Calculated properties

DFT (LDA) run on Zn2NH (R-3m) finished: DOS within ~0.2 eV of EF = 0.180 states/eV per atom, mean magnitude of the group velocity on the Fermi surface = 3.976 10⁵ m/s, elastic constant C11 = 191.6 GPa, elastic constant C12 = 115.6 GPa, elastic constant C13 = 45.02 GPa, elastic constant C33 = 111.0 GPa
r2SCAN+rVV10 run on AlAuTa (P-62m) finished: formation energy = -0.1 eV/atom
SOGGA run on NiAgScMg (F-43m) finished: formation energy = -0.2 eV/atom
hybrid DFT (HSE06) run on Mg2SnK2Te4 (C2/m), lattice fixed to that of Tl2SnMg2Te4 finished: calculated Eg = 1.5 eV
HISS run on La2TiNbGe2 (P-4m2) finished: DOS within ~0.2 eV of EF = 0.511 states/eV per atom
PET-OMat-S (machine-learned potential) run on VTi3C2N2 (R-3m) finished: modulus of rigidity (Hill average) = 177.7 GPa, VRH Young's modulus = 433.3 GPa, elastic constant C11 = 487.8 GPa, elastic constant C12 = 136.3 GPa, elastic constant C13 = 147.1 GPa, elastic constant C33 = 481.0 GPa
optB88-vdW run on B2 CuPd finished: calculated Eg = 0.0 eV [experimental value: band gap 0 eV (metallic, no gap)]
DFT (PBEsol) run on ordered Hg0.5Cd0.5S0.5Te0.5 (R3m) finished: modulus of rigidity (Hill average) = 14.00 GPa, VRH Young's modulus = 38.26 GPa, elastic constant C11 = 69.98 GPa, elastic constant C12 = 36.46 GPa, elastic constant C13 = 34.14 GPa, elastic constant C33 = 80.91 GPa
DFT (r2SCAN) run on Li2N3Br (P4/mbm) finished: V/N = 15 Å3/atom
rVV10 run on 1T-HfS2 (P-3m1) (remark: without LO-TO splitting) finished: top zone-centre optical mode = 322 cm^-1 [experimental value: highest zone-centre phonon 340.2 cm⁻¹ (1T, 300 K, Raman scattering)]
DFT (PBEsol) run on In2BP3 (I-4m2), -0.5% biaxial strain in the (001) plane finished: E_strain = 0.456 meV per atom, mean biaxial stress (tension positive) = -0.645 GPa
DFT (r2SCAN) run on PbBaO3 (R-3) finished: static εr = 14
MACE-MPA-0 (machine-learned potential) run on Mg2HgS3 (Cm) finished: V/N = 24 Å3/atom
hybrid DFT (HSE06) run on B5N3As2 (Amm2) finished: V/N = 11 Å3/atom
DFT (r2SCAN) run on ZnNaP (P-6m2) finished: formation energy = -0.5 eV/atom
mBEEF run on RuAsSe (P21/c) (remark: doubtful: it includes the strain energy of another functional's geometry) finished: formation energy = -0.4 eV/atom